MACE-MPA-0 (machine-learned potential) run on Ta5VN3 (Cm) finished: volume = 13.1 Å³ per atom
revPBE+D3(BJ) run on Al2GaNP2 (P3m1), at 4.5 GPa finished: volume = 16.1 Å³ per atom
r²SCAN run on WPI, freestanding sheet, isotropic in-plane strain of -3% (remark: without LO-TO splitting) finished: highest zone-center phonon frequency = 301 cm⁻¹
r²SCAN run on Zr3TiO8 (Amm2), at 12 gigapascals finished: volume = 10.4 Å³ per atom
GGA-PBEsol run on NbN (P63/mmc), on the lattice of HfN finished: calculated band gap = 0.00 eV [measured: unstrained NbN (Fm-3m): band gap 0 eV (a metal, no gap)]
GGA-PBE run on SnO2 (P3221), at the lattice parameters of TiO2 finished: calculated smallest direct gap = 1.910 eV [measured: unstrained SnO2 (P42/mnm): band gap 3.62 eV (300 K)]
r²SCAN run on FeVO4 (Cmcm) finished: net magnetic moment = 0.83 μB per atom
LAK run on CaY2CrO6 (R-3), at 12 gigapascals finished: net magnetic moment = 0.20 μB per atom
LDA run on ZrNbN2 (I41/amd), biaxial ε∥ = +2%, (001) plane finished: volume = 11.3 Å³ per atom
r²SCAN run on Zn2SSe (P3m1), biaxial ε∥ = +1%, (0001) plane finished: calculated band gap = 2.10 eV
GGA-PBEsol run on α-Li3N (remark: doubtful) finished: mean electronic relative permittivity = 5.977
GGA-PBE run on MgZnO2 (Pm), -2% biaxial strain in the (010) plane finished: volume = 12.0 Å³ per atom
SCAN run on CaCdCo4O8 (F-43m) finished: calculated smallest direct gap = 1.916 eV
r²SCAN run on Mg2CdCaS4 (Cm) finished: formation energy = -1.53 eV per atom
GGA-PBEsol run on Pb2TiSnO6 (Pmm2), sheared by +3.38% between the [100] and [001] axes finished: calculated band gap = 2.19 eV
PET-OMat-S (machine-learned potential) run on ZrSiC2 (P3m1) (remark: without LO-TO splitting) finished: highest zone-center phonon frequency = 845 cm⁻¹
mBJ run on PbHfO2S (Pmm2), at 16 gigapascals finished: calculated smallest direct gap = 1.898 eV
PBE0@PBE run on WTe2, freestanding sheet finished: ionization potential = 5.23 eV
optB88-vdW run on Zr2Pd3AlCl2 (I-4m2) finished: density of states within about 0.2 eV of the Fermi level = 0.523 states/eV per atom
rigid-ion Morse (force field) run on GeSi3O8 (P3), (10-10)-plane biaxial strain: +2%, cell clamped out of plane finished: energy relative to the unstrained cell = 9.089 meV/atom, mean in-plane stress, positive in tension = 3.979 GPa
rigid-ion Morse (force field) run on MgZr2O5 (Cmcm), at 5 gigapascals finished: volume = 13.4 Å³ per atom
Tersoff (force field) run on wurtzite GaAs (P63mc) finished: shear modulus (Hill average) = 39.20 GPa, Young's modulus (Hill average) = 99.86 GPa, energy relative to the zinc blende structure = 0.00 meV/atom, Poisson's ratio (Hill average) = 0.274, Vickers hardness (empirical estimate) = 5.920 GPa, longitudinal speed of sound in a polycrystal = 4.863 km/s [measured: GaAs (F-43m): Young's modulus 117 GPa, Poisson's ratio 0.24, Knoop hardness 750 kgf/mm², or 7.35 GPa (50 g load), longitudinal speed of sound 5.15 km/s (acoustic velocity for backward Brillouin scattering); GaAs (phase not stated): shear modulus 46.6 GPa (isotropic average)]
rev-vdW-DF2 run on TaWSe3Te (P3m1), +2% uniaxial strain parallel to [1-100] finished: calculated band gap = 0.00 eV
GGA-PBE run on Ca4CSeI2 (C2/m) finished: formation energy = -1.16 eV per atom